Computed values

Mo1 N2 Zr1 (101̄3) surface (No. 194)
functional: r2SCAN meta-GGA
work function Φ: 3.23 eV

As1 Pt1 Sc1 (100) surface (No. 216)
functional: r2SCAN meta-GGA
work function Φ: 4.09 eV

LaGe2 (P6/mmm), (11-22) surface
functional: r2SCAN+rVV10
work function Φ: 3.69 eV

Hf6 K2 N3 S6 (0001) surface (No. 162)
functional: r2SCAN meta-GGA
work function Φ: 1.60 eV

LuScSb2 (P-3m1), (10-10) surface
functional: r2SCAN+rVV10
work function Φ: 4.84 eV

Ir1 Rh1 Sb1 (201) surface (No. 62)
functional: r2SCAN meta-GGA
work function Φ: 4.58 eV

Ti2Ge3As (Cmcm), (010) surface
functional: r2SCAN meta-GGA
work function Φ: 5.06 eV

HfTi2N3 (P63/mmc), (10-12) surface
functional: r2SCAN meta-GGA
work function Φ: 3.54 eV

Ta2NbCo3Si3 (Pnma), (101) surface, no spin
functional: r2SCAN meta-GGA
work function Φ: 4.17 eV

V2MoRu (Fm-3m), (110) surface
functional: r2SCAN+rVV10
work function Φ: 4.77 eV

Au4 Cs1 Li2 (001) surface (No. 123)
functional: DFT (PBEsol)
work function Φ: 1.52 eV

Fe3 Pd1 Zr2 (112̄6) surface (No. 166)
functional: r2SCAN meta-GGA
work function Φ: 3.75 eV

Co1 Fe1 Si2 (102) surface (No. 4)
functional: r2SCAN meta-GGA
work function Φ: 4.74 eV

orthorhombic CaVO₃ (100) surface (No. 62)
functional: r2SCAN meta-GGA
work function Φ: 4.09 eV

ZrTiBi (I4/mmm), (112) surface
functional: r2SCAN+rVV10
work function Φ: 3.79 eV

C1 Mo1 (110) surface (No. 71)
functional: DFT (PBEsol)
work function Φ: 4.27 eV
lab value: C1 Mo1 (phase not stated): work function 3.8 eV

Ca1 Ir1 Ni1 (101) surface (No. 74), spin-restricted
functional: DFT (PBEsol)
work function Φ: 2.54 eV

Al1 Au1 (510) surface (No. 12)
functional: r2SCAN meta-GGA
work function Φ: 4.65 eV

Co1 Mn8 Ni1 Pt6 (110) surface (No. 63)
functional: r2SCAN meta-GGA
work function Φ: 4.85 eV

orthorhombic La₄Ni₃O₁₀ (171) surface (No. 64)
functional: r2SCAN meta-GGA
work function Φ: 4.98 eV

Ge7 Ir2 Ru1 (211) surface (No. 139)
functional: r2SCAN meta-GGA
work function Φ: 4.53 eV

Ge1 Hf1 (210) surface (No. 62)
functional: r2SCAN meta-GGA
work function Φ: 4.17 eV

Hf2 N6 Pb2 Sc5 (0001) surface (No. 194)
functional: r2SCAN+rVV10
work function Φ: 4.67 eV

Pt2 Ta1 Ti1 (111) surface (No. 123)
functional: r2SCAN meta-GGA
work function Φ: 4.56 eV

ScRh2Ga (Fm-3m), (110) surface
functional: r2SCAN meta-GGA
work function Φ: 4.16 eV

Ni3Sn-type La₃Al (213̄0) surface (No. 194)
functional: r2SCAN meta-GGA
work function Φ: 2.65 eV

H2 N2 Ta1 (0001) surface (No. 166)
functional: vdW-DF-cx
work function Φ: 2.29 eV

TiTe2 (R-3m), (0001) surface
functional: r2SCAN+rVV10
work function Φ: 5.00 eV
lab value: TiTe2 (1T-CdI2 type, P-3m1): work function 5.5 eV ((001) face, very-low-energy electron diffraction)

C3 Mg1 O6 Ti6 (0001) surface (No. 162)
functional: r2SCAN meta-GGA
work function Φ: 2.44 eV

Bi1 Sn2 Sr1 (101̄1) surface (No. 166)
functional: r2SCAN+rVV10
work function Φ: 3.29 eV

Bi2 Cu1 La1 (111) surface (No. 129)
functional: r2SCAN+rVV10
work function Φ: 3.89 eV

Sr5Ga2Ge (I4/mcm), (102) surface
functional: r2SCAN meta-GGA
work function Φ: 2.74 eV